First-principles data

crystal	symmetry	system	theory	result	measured
Rh$_{4}$Ge$_{3}$Si	No. 6	lead atom occupying a germanium lattice site (site 3 of 3), 1 in 12	r²SCAN	a-axis length 5.659 Å; cell length b 3.315 Å; length of lattice vector c 6.434 Å; ⟨d⟩ from the doped site to its 8 NNs 2.780 Å; relative change in volume per atom 2.531 %	-
delafossite CuCoO$_{2}$	No. 166	-	r²SCAN	a-axis length 2.835 Å; length of lattice vector c 16.93 Å; D$_{calc}$ 6.532 g/cm3; mean distance to the closest neighbouring atom 1.860 Å; average distance from Cu to its 2 nearest neighbors 1.845 Å	a = 2.849, c = 17.154 Å (diffraction)
MgZrTiO$_{5}$	No. 36	nitrogen atom occupying an oxygen lattice site (site 5 of 5), 5% N	HSE06	a-axis length 3.818 Å; cell length b 10.06 Å; length of lattice vector c 10.32 Å; ⟨d⟩ from the doped site to its 3 NNs 2.129 Å; relative change in volume per atom 0.700 %	-
BaAgCrTe$_{3}$	No. 11	sodium atom occupying a barium lattice site, 1 in 4	r²SCAN	a-axis length 8.419 Å; cell length b 4.275 Å; length of lattice vector c 10.11 Å; ⟨d⟩ from the doped site to its 15 NNs 3.820 Å; relative change in volume per atom -1.677 %	-